DFT results

When unstrained AuNb3 (Pm-3n) is measured, the volume is 17.73 Å³/atom (diffraction). According to r2SCAN meta-GGA, cubic AuNb₃ (Pm-3n, No. 223) ((001)-plane biaxial strain: -1.2%) has an atomic volume of 17.4 Å3/atom.